Calculated properties

wurtzite CdTe, -1% [0001] uniaxial strain by PW91 => computed energy gap 0.60 eV [expt.: CdTe (wurtzite, P63mc): band gap = 1.53 eV (nanostructure, micro-photoluminescence)]